In$_{2}$Al$_{2}$PAs$_{3}$ in R3m, +1.12% shear strain between [1-100] and [11-20] by DFT-LDA => energy relative to the unstrained cell 0.375 meV/atom, shear stress 0.437 GPa
CrNi$_{2}$ in P6$_{3}$/mmc by SevenNet-l3i5 (machine-learned potential) => formation energy -0.04 eV per atom
Cs$_{4}$Mg$_{2}$Pb$_{2}$As$_{3}$P in Fmm2, on the lattice of Cs4Mg2Cd2As3P by hybrid DFT (HSE06) => computed band gap 0.00 eV
NiSn in P6/mmm by hybrid DFT (HSE06) => computed band gap 0.00 eV
Ca$_{2}$H$_{2}$O$_{2}$ClBr in P3m1 by hybrid DFT (HSE06) (remark: without LO-TO splitting) => highest zone-center phonon frequency 3803 cm⁻¹
Li$_{4}$HfPtO$_{6}$ in C2 by r2SCAN+D3(BJ)-ATM => formation energy -2.27 eV per atom
NbAs in I4$_{1}$md, -2.4% biaxial strain in the (100) plane by SOGGA11 => lowest optical phonon at the zone centre (negative if imaginary) 142.5 cm⁻¹
defect chalcopyrite CdAl$_{2}$S$_{4}$ in I$\bar{4}$ by PET-OMat-S (machine-learned potential) => volume 23.3 Å³ per atom [expt.: volume 22.82 Å³/atom (diffraction)]
AgCuAl$_{4}$ in P4/mmm, on the lattice of AgCuGa4 by DFT (r2SCAN) => mean distance to the nearest neighbour 2.519 Å, mean distance from the Al site to its 9 nearest neighbours 2.744 Å
Cs₂NaRhF₆ in Fm-3m, no. 225, +3% biaxial strain in the (001) plane by DFT (PBEsol) => volume 17.0 Å³ per atom
Heusler TiCo$_{2}$Al in Fm$\bar{3}$m, +3.6% biaxial strain in the (001) plane by SevenNet-0 (machine-learned potential) => volume 12.7 Å³ per atom
KHg$_{2}$GaTe$_{4}$ in I$\bar{4}$2m by MACE-MPA-0 (machine-learned potential) (remark: without LO-TO splitting) => highest zone-center phonon frequency 191 cm⁻¹